Calculated properties

Measurements on unstrained GeO2 (P42/mnm) find a static permittivity of 14.5 (single crystal, in the basal plane, infrared reflectance). SG4 gives alpha-quartz germanium(IV) oxide (biaxially strained by +1.5% in the (0001) plane) a static dielectric constant ε_0 of 6.
HSE gives Cs2RbInF6 (R-3) (remark: doubtful: it includes the strain energy of another functional's geometry) a formation enthalpy of -2.8 eV atom⁻¹.
r²SCAN predicts that L21 Ni2ZnGe has a λ_ep of 0.610 and a 300 K electron mean free path of 6.424 nm.
GGA-PBEsol predicts that tetragonal Sr2Cu2MgO2Se2 (I4/mmm) has a calculated E_g^dir of 1.222 eV.